Calculated properties

When a neutral Zn monovacancy (V_Zn) in Al1 Zn1 (No. 129) (32-atom supercell) is calculated with HSE06 hybrid DFT (remark: doubtful), the electronic DOS in a window of about ±0.4 eV centered on the Fermi energy is 0.313 states/eV per atom.
When a (001)-oriented slab of Ni1 Ti3 (≈8 Å thick, Ni → Cu substitution at the outermost Ni sites) is calculated with HISS, the electronic DOS in a window of about ±0.2 eV centered on the Fermi energy is 0.768 states/eV per atom.
When a neutral Mn self-interstitial (Mn_i) in H5 K3 Mn1 (No. 140) (36-atom host supercell, chemical potentials taken from the elemental phases) is calculated with DFT (PBEsol) (remark: not the ground state), the formation enthalpy is 1.72 eV.
When substitutional P on the S site (P_S) (site 2 of 2) in Cd5 O1 S4 (No. 119) (substitution level 1/12) is calculated with r2SCAN meta-GGA (remark: doubtful), the calculated largest gap near EF is 0.431 eV.
We ran HSE06 hybrid DFT on substitutional Te on the I site (Te_I) in Ag1 Hg1 I1 S1 (No. 19) (substitution level 1/8) and found that its calculated largest gap near EF is 1.856 eV and its calculated energy of the lowest unoccupied state relative to the highest occupied state is 0.000 eV.
When Au1 Ir1 Nb5 V1 (No. 25) is calculated with r2SCAN meta-GGA, the average bond length from Nb to its 14 closest atoms is 2.979 Å.
We ran HSE06 hybrid DFT on a (001)-oriented slab of Bi2 Ga1 In6 (approximately 8 Å thick, indexed in the ordered unit cell, with Sn on the outermost In sites) (remark: doubtful) and found that its electronic DOS in a window of about ±0.2 eV centered on the Fermi energy is 0.496 states/eV per atom.
When Rh5 Sc1 Ti4(101) surface (No. 123) (d_slab = 11.7 Å) is calculated with r2SCAN meta-GGA, the surface energy per unit area is 2.18 J m-2.
When Bi2 Rh1 Y1(100) surface (No. 129) (d_slab = 6.8 Å) is calculated with BEEF-vdW (remark: doubtful: it includes the strain energy of another functional's geometry), the surface energy per unit area is 0.70 J m-2.
We ran r²SCAN-L on substitutional Co on the Si site (Co_Si) in Hf3 Si2 (No. 127) (substitution level 1/12) (remark: doubtful: it includes the strain energy of another functional's geometry) and found that its substitution energy is 1.69 eV.
When Ga2 Ni1 Rh3(11-20) surface (No. 164) (d_slab = 6.3 Å) is calculated with HSE06 hybrid DFT (remark: doubtful: it includes the strain energy of another functional's geometry), the surface energy per unit area is 1.84 J m-2.
We ran r2SCAN meta-GGA on neutral interstitial Li (Li_i) in ordered Cd0.6Zn0.4S0.6Se0.4 (No. 44) (30-atom host supercell, chemical potentials taken from the elemental phases) and found that its formation enthalpy is 0.20 eV.
We ran HSE06+D3(BJ) on a neutral Zr monovacancy (V_Zr) (next to 3 Se and 3 Te) in Hf1 Se3 Te3 Zr2 (No. 156) (36-atom supercell) and found that its electronic DOS in a window of about ±0.4 eV centered on the Fermi energy is 0.153 states/eV per atom.
We ran r2SCAN meta-GGA on S substituting for O (site 2 of 2) in Ca2MgO3 (Immm) (1 in 15) and found that its calculated largest gap near EF is 4.412 eV and its calculated energy of the lowest unoccupied state relative to the highest occupied state is 4.412 eV.
We ran optB88-vdW on substitutional Pb on the Ga site (Pb_Ga) in Ga1 Mg2 Rh1 (No. 194) (substitution level 1/8) (remark: doubtful: it includes the strain energy of another functional's geometry) and found that its substitution energy is 1.20 eV.
We ran DFT (PBEsol) on AuCu3-type UPb3 (Pm-3m) (remark: not the ground state) and found that its electronic DOS in a window of about ±0.2 eV centered on the Fermi energy is 2.602 states/eV per atom, its avg. Fermi velocity vF is 1.399 10⁵ m/s, its spin polarization ratio near the Fermi energy is 69.41 % and its maximum local spin moment is 2.328 μ_B. As measured, it has an ordered moment of 1.7 μB (polycrystal, for U, 4.2 K, powder neutron diffraction).
We ran r2SCAN meta-GGA on a (100)-oriented slab of Fr2 I4 Sn1 (~9 Å thick, indexed on the ordered crystal's axes) and found that its electron affinity (EA) is 3.34 eV.
We ran TM on substitutional Te on the I site (Te_I) in I1 Np1 O1 (No. 129) (substitution level 1/8) (remark: doubtful) and found that its electronic DOS in a window of about ±0.4 eV centered on the Fermi energy is 0.887 states/eV per atom, its spin polarization ratio near the Fermi energy is 66.39 %, its M_tot per cell is 23.12 μ_B and its maximum local spin moment is 3.784 μ_B.
We ran r2SCAN meta-GGA on Pt2 Rb1 Se3 (No. 166) and found that its ΔHf is -0.77 eV atom⁻¹.
When Ti substituting for Lu in LuCuO2 (P63/mmc) (1 in 8) is calculated with DFT (PBEsol), the M_tot per cell is 1 μ_B and the maximum local spin moment is 0.699 μ_B.
We ran HSE06 hybrid DFT on the (100) surface of TiNi4Cu3 (I4/mmm) (9.1 Å film) and found that its calculated band gap is 0.00 eV.
When Co1 Sn2(100) surface (No. 140) (d_slab = 6.3 Å) is calculated with PET-OMat-S (machine-learned potential), the surface energy per unit area is 0.59 J m-2.
We ran DFT (PBEsol) on a neutral Al-on-Ga antisite (site 1 of 5) in Ga5AlAsSb5 (Pm) (24-atom cell, from the pure elements) and found that its formation enthalpy is -0.05 eV.
We ran HSE06 hybrid DFT on a neutral Te monovacancy (V_Te) (site 1 of 6) in Ge2 Sn1 Te3 (No. 8) (36-atom supercell) and found that its calculated largest gap near EF is 0.218 eV and its calculated energy of the lowest unoccupied state relative to the highest occupied state is 0.000 eV.
We ran HLE17 on a neutral Ga-on-P antisite defect (Ga_P) in ordered Ga0.25Al0.75P0.25As0.75 (No. 38) (64-atom supercell) and found that its M_tot per cell is 1.982 μ_B and its maximum local spin moment is 0.344 μ_B.
When the (100) surface of CaIrNiP2 (I-4m2) (7.9 Å film) is calculated with optB88-vdW, the surface energy per unit area is 1.28 J m-2.
We ran HSE06 hybrid DFT on Ge3Se2S (Amm2) and found that its electronic DOS in a window of about ±0.4 eV centered on the Fermi energy is 0.057 states/eV per atom.
We ran r2SCAN meta-GGA on ordered Zr0.5Ti0.5As(11-20) surface (No. 160) (d_slab = 3.7 Å) and found that its mean nearest-neighbor separation is 2.543 Å, its distance between the top and bottom atomic planes of the slab is 2.319 Å and its smallest interatomic separation is 2.532 Å.
When substitutional Mo on the La site (Mo_La) in Cu2 La2 O5 (No. 55) (substitution level 1/8) is calculated with HSE06 hybrid DFT, the electronic DOS in a window of about ±0.4 eV centered on the Fermi energy is 0.163 states/eV per atom.
When a neutral C interstitial in CuN3C3H4Cl (P-1) (24-atom cell) is calculated with rVV10 (remark: doubtful: differences from other cells or methods may come from unequal k-meshes, smearings or other settings), the maximum local spin moment is 0.327 μ_B.
We ran HSE06 hybrid DFT on As2 In3 P1(100) surface (No. 44) (d_slab = 6.4 Å) and found that its electron affinity (EA) is 4.28 eV.
When a neutral P monovacancy (V_P) (next to 2 Nb and 4 Ta) in Mo1 Nb1 P3 Ta1 (No. 38) (30-atom supercell) is calculated with r2SCAN meta-GGA, the mean radial shift ⟨Δr⟩ of the defect's first neighbours (negative if inward) is 0.015 Å and the largest displacement magnitude among host-lattice atoms is 0.048 Å.